Compound, Symmetry, System, experiment, Method, Average volume per atom [A^3/atom]
Hf1 Ta1, "Cmmm, orthorhombic", -, -, PBE+rVV10L, 20
Fe2 Mn1 Ni9, "P4/mmm, tetragonal", -, -, PBE, 11
calcite LuBO3, R-3c, +2% biaxial strain in the (0001) plane, unstrained LuBO3 (R-3c): volume 11.31 Å³/atom (diffraction), PBEsol, 11
ordered Cu3Sn0.5Si0.5, "Pmm2, orthorhombic", -1.2% strain applied along the [010] axis, -, PBEsol, 13
Co1 Fe2 Pt1, "P-6m2, hexagonal", -, -, SevenNet-0 (machine-learned potential), 13
ordered Mg0.5Zn0.5O, "R3m, rhombohedral", external pressure of 6 GPa, -, PBE, 12
ordered Ge0.5Si0.5O2, "Cmmm, orthorhombic", +1% strain applied along the [001] axis, -, rigid-ion Morse (force field), 9
ordered Cd0.5Zn0.5SnO3, "R3, rhombohedral", "(0001) biaxial strain, ε = -2.4%", -, PBE, 12
Co3 Ir1, "P-6m2, hexagonal", -, -, SevenNet-0 (machine-learned potential), 12
La1 Pd2 Si2, "I4/mmm, tetragonal", "(001) biaxial strain, ε = +0.75%", -, CHGNet 0.3.0 (machine-learned potential), 19
Ni1 Pd1 Si1, "P63/mmc, hexagonal", -, -, revPBE, 13
CsCl-type LiAg, -, -, volume 15.90 Å³/atom (diffraction), PBEsol+U, 15
Fe4 Sb2 Zr3, "P-62m, hexagonal", +3% strain applied along the [11-20] axis, -, PBEsol, 17
PdNiGeSi, Pm, at 9 GPa, -, PBEsol, 13
fcc Cu, -, -, volume 11.81 Å³/atom (diffraction), r²SCAN+rVV10, 11
H1 O2 Ta1, "P4/mmm, tetragonal", -, -, r2SCAN, 14
C1 N4 Ta2 W3, "P-6m2, hexagonal", "(11-20) biaxial strain, ε = -2%", -, r2SCAN, 10
ordered Hf0.25Ti0.75O2, "C222, orthorhombic", "(001) biaxial strain, ε = -3%", -, PET-OMat-S (machine-learned potential), 12
B4 Mn1 Ta1, "R3m, rhombohedral", -, -, MACE-MPA-0 (machine-learned potential), 9
Ag4 Cu1 Pd1 Sn2, "Pm, monoclinic", "(001) biaxial strain, ε = -1.5%", -, PET-OMat-S (machine-learned potential), 18
ordered Ta1.5Nb0.5Se8I, "F222, orthorhombic", +2% strain applied along the [001] axis, -, PET-OMat-S+D3(BJ) (machine-learned potential), 26
perovskite CsCaF3, -, "(001) biaxial strain, ε = +1%", -, PBEsol, 18
Cu9 Er2 P7 V3, "Pm, monoclinic", -, -, PBE, 14
YScGa2O6, P21/c, -, -, PBEsol, 12